Computed values

delafossite CuInO2 by LDA -> theoretical smallest direct gap 0.736 eV
(11-20)-oriented HfSiC2 surface [R3m, no. 160], 6.6 Å slab by PBE0@PBE -> theoretical smallest direct gap 2.355 eV
3R-MoSSe, two-dimensional structure, 2 layers thick by LDA -> theoretical smallest direct gap 0.927 eV
InCl [Cmcm], (001) surface, 9.0 Å film by rSCAN -> theoretical smallest direct gap 2.269 eV
(100)-oriented In2S2Se surface [C2, no. 5], 14.8 Å slab by rVV10 -> theoretical smallest direct gap 0.431 eV
BeZnSnGeP4 [I-4] by r²SCAN -> theoretical smallest direct gap 1.500 eV
Al2PSb [R3m], (11-20) surface, 8.3 Å film by PBE+D3 -> theoretical smallest direct gap 1.266 eV
brannerite CdV2O6 by HSEsol -> theoretical smallest direct gap 3.544 eV
BaAg2S2 [P-3m1, no. 164] by HSE06@PBE -> theoretical smallest direct gap 1.888 eV
InBi [F-43m], (110) surface, 11.8 Å film by LDA (remark: doubtful: the gap is so narrow that the bands may be crossed or inverted) -> theoretical smallest direct gap 0.074 eV
(010)-oriented ordered Hf0.5Zr0.5O2 surface [Pc, no. 7], 5.0 Å slab by HSE06@PBE -> theoretical smallest direct gap 5.298 eV
(010)-oriented pyrite-type PdSe2 surface, 6.4 Å slab by r²SCAN (remark: doubtful: the gap is so narrow that the bands may be crossed or inverted) -> theoretical smallest direct gap 0.750 eV
WMo2S3Se3 [Cm, no. 8] by PBEsol -> theoretical smallest direct gap 1.347 eV
GaAl2Sb3, (11-20)-oriented film, thickness ≈ 9 Å, indexed as {110} in the underlying cubic cell by HSE06@PBE -> theoretical smallest direct gap 1.658 eV
(11-20)-oriented ordered PbSe0.5Te0.5 surface [R-3m, no. 166], 4.5 Å slab by HSE06 -> theoretical smallest direct gap 1.977 eV [expt.: bulk PbSe0.5Te0.5 (alloy, Fm-3m): band gap = 0.3 eV (300 K, optical gap)]
(010)-oriented CaZrS3 surface [Pnma, no. 62], 5.5 Å slab by PBEsol -> theoretical smallest direct gap 1.722 eV
CsCdBr3 [P63/mmc], (10-10) surface, 6.6 Å film by PBE0@PBE -> theoretical smallest direct gap 5.109 eV [expt.: bulk CsCdBr3 (P63/mmc): optical gap = 4.1 eV (experimental value quoted from earlier work)]
SiH [P-3m1], sheet, 5 layers by LDA (VWN) -> theoretical smallest direct gap 2.041 eV
(110)-oriented CuInTe2 surface [I-42d, no. 122], 6.5 Å slab by HSE06 -> theoretical smallest direct gap 1.372 eV [expt.: bulk CuInTe2 (chalcopyrite, I-42d): band gap = 0.95 eV (298 K)]
(11-20)-oriented ferroelectric LiTaO3 surface [R3c, no. 161], 10.3 Å slab by PBE0@PBE -> theoretical smallest direct gap 6.004 eV [expt.: bulk LiTaO3 (R3c): smallest direct gap = 4.9 eV (298 K)]
(110)-oriented Si surface, 15.4 Å thick hydrogen-passivated film by HSE06@PBE -> theoretical smallest direct gap 1.483 eV [expt.: bulk Si (diamond structure, Fd-3m): smallest direct gap = 3.35 eV (at Gamma point)]
(010)-oriented K2NaAlAs2 surface [Ibam, no. 72], 15.1 Å slab by LDA -> theoretical smallest direct gap 0.998 eV
(11-20)-oriented ordered In0.2Ga0.6Al0.2P surface [R3m, no. 160], 7.8 Å slab by PBEsol -> theoretical smallest direct gap 1.555 eV
scheelite-type CaMoO4 by PBEsol -> theoretical smallest direct gap 3.349 eV [expt.: band gap = 3.87 eV (powder, optical band gap)]
Cd2HgSSe2 [Imm2, no. 44] by HSE06@PBE -> theoretical smallest direct gap 1.002 eV
(010)-oriented alpha-PbF2 surface [Pnma, no. 62], 7.7 Å slab by HSE06@PBE -> theoretical smallest direct gap 5.740 eV [expt.: bulk PbF2 (CaF2 type, Fm-3m): band gap = 5.0 eV (approximate)]
ScTaO4 [I-4m2], (100) surface, 3.9 Å film by HSE06 -> theoretical smallest direct gap 6.302 eV
β-Si3N4 [P63/m], (0001) surface, 4.4 Å film by rev-vdW-DF2 -> theoretical smallest direct gap 1.350 eV [expt.: bulk Si3N4 (c (cubic), Fd-3m): band gap = 4.8 eV]
Mg2PCl [P3m1] by PBEsol -> theoretical smallest direct gap 1.673 eV
ordered MoS1.5Te0.5 [Cm, no. 8] by HSE06@PBE -> theoretical smallest direct gap 1.810 eV
Pt3SSe5 [P31m, no. 157], two-dimensional structure, 2 layers thick by HSE06 -> theoretical smallest direct gap 0.855 eV
diaspore (HAlO2) [Pnma], (110) surface, 6.9 Å film by HSE06 -> theoretical smallest direct gap 5.091 eV